Calculated properties

1. CuAgBaAs₂ (P4/nmm): PBEsol+D3(BJ) DOS within ~0.4 eV of E_F 0.394 states/eV per atom
2. Cu₈Y₃Mg (Cm), neutral Y vacancy (next to 12 Cu, 1 Mg and 3 Y), supercell of 36 atoms: vdW-DF2 DOS within ~0.4 eV of E_F 0.628 states/eV per atom
3. ordered Mg₀.₅Hg₀.₅Te (110) (I4̄2d), thickness t = 6.8 Å: N12 specific surface energy 0.19 J m-2
4. Zn₃CaGe₂ (100) (C2/m), thickness t = 14.4 Å: GGA-PBEsol vacuum work function 4.20 eV
5. VHfS₂Te₂ (P2/m): LDA DOS within ~0.2 eV of E_F 0.666 states/eV per atom, near-E_F spin polarization 54.53 %, largest atomic spin magnetic moment 1.063 Bohr magnetons
6. NiTiSb (110) (F4̄3m), thickness t = 10.4 Å: r²SCAN vacuum work function 4.42 eV
7. In4GaN5 (Imm2), (100) surface, 3.4 Å film: GGA-PBEsol specific surface energy 1.22 J m-2
8. Al₁₂Co (001) (Im3̄), thickness t = 11.1 Å: LDA (remark: doubtful: the k-mesh, or the interpolation on it, may be too coarse) DOS within ~0.2 eV of E_F 0.399 states/eV per atom
9. rhombohedral FeBiO₃, substitutional Ag on the Fe site, 1 out of 8: r2SCAN+rVV10 (remark: doubtful) calculated width of the largest electronic gap close to E_F 0.488 eV
10. D019 Mn₃Ge, substitutional Na on the Mn site, 1 out of 18: GGA-PBEsol DOS within ~0.4 eV of E_F 1.138 states/eV per atom, near-E_F spin polarization 28.27 %, total magnetic moment per cell 27.15 Bohr magnetons, largest atomic spin magnetic moment 1.996 Bohr magnetons
11. Na₂GeSe₃ (P2₁/c), substitutional S on the Se site (site 2 of 3), 1 out of 12: LDA calculated width of the largest electronic gap close to E_F 1.622 eV, calculated electronic gap between occupied and empty levels 1.622 eV; vs measured: undoped Na2GeSe3 (P21/c): band gap = 2.6 eV (absorption edge in optical transmission)
12. BiSn₂Sr₂ (Cmmm): v2-sregTM DOS within ~0.2 eV of E_F 0.341 states/eV per atom
13. Sn₆GaBa₂ (Fm3̄m): HSEsol (remark: doubtful) DOS within ~0.2 eV of E_F 0.338 states/eV per atom
14. Cd₂RaAs₂ (P3̄m1), substitutional Si on the As site, Si doping level: 16.7%: sX-LDA calculated width of the largest electronic gap close to E_F 0.290 eV, calculated electronic gap between occupied and empty levels 0.000 eV
15. Zn₃MgSSe₃ (P3m1): GGA-PBEsol E_f -0.82 eV/atom
16. PtSiS (100) (Pca2₁), thickness t = 5.8 Å: r²SCAN IP 6.04 eV
17. ZrPd2Si2 (I4/mmm), As substituting for Si, 1 in 10: GGA-PBEsol substitution energy E_sub 0.73 eV
18. BiMg₈ (001) (I4/mmm), thickness t = 8.9 Å: HSEsol+SOC vacuum work function 3.78 eV
19. BiIn₅Ag₂Ni₂ (P3m1): r²SCAN DOS within ~0.4 eV of E_F 0.410 states/eV per atom
20. Al (I4/mmm), Ru on a lattice site, Ru doping level: 3.12%: TM DOS within ~0.4 eV of E_F 0.382 states/eV per atom
21. Ni3In (P63/mmc), Fe substituting for Ni, 1 in 18: SevenNet-l3i5 (machine-learned potential) substitution energy E_sub 0.28 eV
22. Ta3Nb2Au (P4/mmm), neutral Nb-on-Au antisite, 24-atom cell: LDA DOS within ~0.4 eV of E_F 0.942 states/eV per atom
23. Bi₅SbS₃Te₆, neutral Bi-on-S antisite (site 2 of 3) in a sheet, supercell of 30 atoms: LDA (remark: doubtful: the cells may differ in a second way, such as a distortion that only some of them made, so their differences needn't come from the stated change) calculated width of the largest electronic gap close to E_F 0.693 eV, calculated electronic gap between occupied and empty levels 0.000 eV
24. FeNb₅ (P4/mmm): PBEsol+DMFT max. long-lived d moment (PM state) 0.536 Bohr magnetons, maximum instantaneous local moment of a d shell 1.883 Bohr magnetons